Compound; Space group; System; Theory; Remark; Net moment [μB/atom]; experiment
USiS; #129; (001) in-plane biaxial strain of +0.8%; DFT-PBEsol; -; 0.56; -
WMoNb2V4Se16; #38; -; optB88-vdW; -; 0.16; -
Ni6YKO8; #148; -; PBE+U; -; 0.00; -
La2FeHgO6; R-3; on the lattice of La2FeZnO6; DFT-r2SCAN; -; 0.29; -
Ni4Pt3Fe4Mn; #47; -; DFT-PBEsol; -; 1.50; -
Li2MnSiSe4; I-42m; +0.75% biaxial strain in the (001) plane; AM05; -; 0.62; -
B20 chromium monogermanide; -; at 9 GPa; optB86b-vdW; -; 0.26; -
Li14Mn2O9; P-3; +3% biaxial strain in the (0001) plane, other dimensions held; AM05; -; 0.40; -
Cs2NaFeI6; P-3m1; -; MN15-L; -; 0.50; -
CdAgCr4Se8; #216; -; DFT-r2SCAN; -; 0.81; -
V2MgP2O10; #12; -; LDA+U; -; 0.13; -
CoPb2PO6; #225; -; DFT-r2SCAN; -; 0.40; -
Pd2PtFe; #156; at the lattice parameters of FeCoPd2; DFT-r2SCAN; -; 0.96; -
NiMg4STe4; #82; -; mBEEF; -; 0.20; -
Ta2NiF12; #2; -; r2SCANh; -; 0.13; -
Nb6Co7; R-3m; on the lattice of Nb6Pd7; DFT-HSE06; -; 1.14; -
Ti5TaC4; #156; -; DFT-HSE06; -; 0.11; -
InPt2Cr; #123; -; optB88-vdW; -; 0.00; -
AlNi3Mn2S8; #166; -; DFT-HSE06; -; 0.49; -
Pt9FeMo2; #123; -; DFT-HSE06; -; 0.71; -
SnFeMn; #62; -; N12; -; 1.59; -
NiCoFeV; #47; -; DFT-PBEsol; doubtful; 0.44; -
Cu2InNiF8; Cmmm; -; DFT (LDA); doubtful: the cells may be in different spin or electronic states, so their differences needn't come from the stated change; 0.25; -
CoSrSb; #194; at the lattice parameters of SrPdSb; DFT-HSE06; -; 0.67; -
AgV2O6; #2; -; DFT-HSE06; -; 0.11; -
CoPt3; Pm-3m; -; LDA (VWN); -; 0.68; saturation moment per atom 0.7 μB
dimanganese nitride; #58; (001) in-plane biaxial strain of -1%; WC; -; 1.40; -
Al2MnV; #123; -; DFT (LDA); -; 0.48; -
Al3Fe4Ge; #123; -; DFT-HSE06; doubtful: the cells may be in different spin or electronic states, so their differences needn't come from the stated change; 0.24; -
Pd4Mn; #2; -; DFT (LDA); -; 0.00; -
quaternary Heusler CrFeCoGe; F-43m; -1.6% biaxial strain in the (001) plane; DFT-PBEsol; -; 0.75; unstrained CrFeCoGe (F-43m): saturation moment per atom 0.75 μB (polycrystal, 5 K, M(H) in a PPMS)
Al6Fe5Mn; #123; -; LAK; doubtful: the cells may be in different spin or electronic states, so their differences needn't come from the stated change; 1.05; -